Formula	Symmetry	Theory	Result	observed
γ-CuI	F-43m	revPBE+D3	static dielectric constant 7.3	static permittivity 6.5 (experimental value quoted from Hanson et al.)
body-centered cubic Rb	-	BEEF-vdW	lattice constant a 5.730 Å	a = 5.63 Å (bcc)